Computed values

ZnCuMg4 (space group I422) by r2SCAN+D4 -> cell volume per atom 18 Å^3/atom
antiperovskite SnCa3O by DFT-r2SCAN -> cell volume per atom 22 Å^3/atom [observed: volume = 22.59 Å³/atom (diffraction)]
Ag2AuNi (space group R3m) by DFT-PBEsol -> cell volume per atom 15 Å^3/atom
BeK2Cs2As2 (space group R-3m) by SCAN -> cell volume per atom 39 Å^3/atom
Pb2SeTe (space group P4/nmm), +2.4% biaxial strain in the (001) plane by PET-OMat-S (machine-learned potential) -> cell volume per atom 34 Å^3/atom
InScNa2I6 (space group R3) by r2SCAN+SOC -> cell volume per atom 40 Å^3/atom
Si4GeSn3 (space group Cmm2), +1.5% isotropic strain within the (001) plane by DFT-PBEsol -> cell volume per atom 26 Å^3/atom
Se5S3 (space group P1) by rVV10 -> cell volume per atom 28 Å^3/atom